First-principles data

A (100)-cut slab of InBi (roughly 12 angstroms thick) was studied in PBEsol, where its E$_{vac}$ − E$_{F}$ equals 4.1 eV. pyrite IrO$_{2}$ (001) (12.2 Å thick) was studied in r²SCAN, where its E$_{vac}$ − E$_{F}$ equals 5.5 eV. Within PBEsol, the (10-10) surface of HfN [P63/mmc] (8.1 Å film) is found to have an E$_{vac}$ − E$_{F}$ of 3.8 eV. Measurements on HfN (Fm-3m) find a work function of 3.7 eV. WP (11-20) [P-6m2, No. 187] (4.8 Å thick) was studied in revPBE, where its E$_{vac}$ − E$_{F}$ equals 4.4 eV. A (0001)-cut slab of RuIr (thickness ≈ 9 Å, indexed as {0001} in the underlying hexagonal cell, Rh substituted for the outermost Ir) was studied in LDA, where its E$_{vac}$ − E$_{F}$ equals 5.5 eV. The (111) surface of Pd [Fm-3m] (6.8 Å film) was studied in PBE, where its E$_{vac}$ − E$_{F}$ equals 5.2 eV. Experiment gives it a work function of 5.55 eV ((111) face). The (001) surface of Fe [Fm-3m] (8.5 Å film) was studied in PBE (remark: doubtful), where its E$_{vac}$ − E$_{F}$ equals 4.9 eV. Experimentally, Fe (Im-3m) has a work function of 4.4 eV ((001) face, approximate value). Within PBE, InSb (010) [Pmmn, No. 59] (9.1 Å thick) is found to have an E$_{vac}$ − E$_{F}$ of 4.5 eV. In the lab, InSb (zinc blende, F-43m) shows a work function of 4.77 eV.